1. B2AsSb (space group R3m), -1.5% uniaxial strain along [1-100]: DFT-LDA E_strained − E_unstrained 2.930 meV per atom, σ_uniaxial (tensile > 0) -3.930 GPa
2. MgS2 (space group Pa-3): GGA-PBEsol computed energy gap 2.30 eV
3. Sc₄AuCu₃ (space group P4/mmm, no. 123): r2SCAN meta-GGA computed energy gap 0.00 eV
4. CsKLiP (space group R3m, no. 160): GGA-PBEsol (remark: doubtful: two programs disagree under PBEsol) mean atomic volume 36.6 Å^3/atom
5. ordered TiS₀.₅SeTe₀.₅ (space group P3m1, no. 156): rVV10 (remark: without LO-TO splitting) highest optical phonon frequency at Γ 321 1/cm
6. Cr3Si-type Ti₃Pt, +3% shear, axes [001] and [110]: EAM (force field) E_strained − E_unstrained 0.643 meV per atom, shear component of the stress tensor 0.402 GPa
7. Mo₃W₂Ru (space group P4/mmm, no. 123): HSE06 hybrid DFT average DOS within approximately ±0.2 eV of the Fermi level 0.674 states/eV per atom
8. SrMgZn₂Al₂ (space group P3̄m1, no. 164): GGA-PBEsol compression modulus 52 GPa
9. ordered AlAs₀.₂₅Sb₀.₇₅ (space group Amm2, no. 38): GGA-PBEsol electron band mass 0.11 m_0
10. PtAg₃ (space group Pm3̄m, no. 221), uniaxially strained by +3% along [111]: DFT-LDA computed energy gap 0.00 eV
11. SrCuP (space group P6̄m2, no. 187): HSE06 hybrid DFT (remark: doubtful: it includes the strain energy of another functional's geometry) formation enthalpy -0.89 eV/atom
12. HfMoNi₂Ge₄ (space group P4mm, no. 99): PET-OMat-S (machine-learned potential) formation enthalpy -0.32 eV/atom
13. Cd3HgSTe3 (space group Pm): TASK computed direct band gap 1.171 eV
14. GaHI (space group Immm, no. 71): GGA-PBEsol static dielectric constant ε0 18.4
15. Ca4InGa5Si2 (space group Imm2): r2SCAN+D3(BJ)-ATM average DOS within approximately ±0.4 eV of the Fermi level 0.342 states/eV per atom
16. CsYBiH (space group P3m1, no. 156): SCAN0 computed energy gap 3.32 eV
17. SrLa₂O₂F₄ (space group I4/mmm, no. 139): GGA-PBEsol (remark: without LO-TO splitting) highest optical phonon frequency at Γ 551 1/cm
18. InAg₂Bi (space group Pm, no. 6), under an applied pressure of 8 GPa: HSE12s+SOC average DOS within approximately ±0.2 eV of the Fermi level 0.308 states/eV per atom, mean Fermi velocity ⟨vF⟩ 8.463 10⁵ m/s
19. Ti₃InAl₂ (space group P4/mmm, no. 123): DFT-LDA mean atomic volume 16.1 Å^3/atom
20. SnC₇ (space group P4̄3m, no. 215): AM05+SOC computed energy gap 1.22 eV
21. VRu₂Zn (space group P4/mmm, no. 123), uniaxially strained by -0.5% along [110]: PET-MAD-S 1.6 (machine-learned potential) (remark: without LO-TO splitting) highest optical phonon frequency at Γ 284 1/cm
22. BaLi₂Te₂ (space group I4/mmm, no. 139): GGA-PBEsol (remark: doubtful) electron band mass 0.37 m_0
23. CaZnSn (space group P6₃mc, no. 186), under an applied pressure of 0.5 GPa: SevenNet-l3i5 (machine-learned potential) mean atomic volume 24.0 Å^3/atom; vs experimental value: CaZnSn (P63mc) at ambient pressure: volume = 23.86 Å³/atom (diffraction)
24. CN (space group Pnnm, no. 58), under biaxial strain of -1.5% in the (010) plane: r2SCAN meta-GGA mean atomic volume 6.0 Å^3/atom